DFT results

With DFT-PBEsol, we obtain for rock-salt SrS (+1% uniaxial strain along [001]) a K0 of 52 GPa. In experiments on unstrained SrS (Fm-3m), the bulk modulus is 58 GPa (powder). With DFT-PBE, we obtain for WV2Ru (Fm-3m) a K0 of 249 GPa.